Q: What does optPBE-vdW give for Ba5Si (P4/mmm)?
A: The volume is 51.0 Å³/atom.

Task: estimate the TPSS result for K₂SF₂Cl₄ (I4/mmm).
Answer: volume 25.2 Å³/atom

Task: estimate the r²SCAN result for In₄AlNSb₄ (R3m).
Answer: volume 29.8 Å³/atom

Task: estimate the GGA-PBEsol result for Ag₅Ni₄ (I4/mmm).
Answer: volume 13.8 Å³/atom

Q: What does GGA-PBEsol give for TiSn₃S₆Se₂ (C2) (+0.8% equibiaxial strain in (100))?
A: The volume is 23.3 Å³/atom.

Task: estimate the r2SCAN+SOC result for UNi₅ (F-43m) (+1.5% equibiaxial strain in (111)).
Answer: volume 12.7 Å³/atom

Q: What does GGA-PBEsol give for Be₈CoIrAl₂ (P-4m2) (under 6 GPa)?
A: The volume is 8.8 Å³/atom.

Task: estimate the GGA-PBEsol result for ZrCo₂Al (P4/mmm) (ordered, space group P4/mmm, 33% unlike pairs).
Answer: volume 13.5 Å³/atom

Q: What does EAM (force field) give for sigma-Ta₂Al (P4₂/mnm)?
A: The volume is 18.1 Å³/atom.

Q: What does GGA-PBEsol give for Cr₂Rh₃ (I4/mmm)?
A: The volume is 13.2 Å³/atom.

Q: What does GGA-PBEsol give for spinel In₂CdS₄?
A: The volume is 22.9 Å³/atom.
As measured, it has a volume of 22.48 Å³/atom (diffraction).

Q: What does r²SCAN give for Au₅In₄Bi (P3m1)?
A: The volume is 23.5 Å³/atom.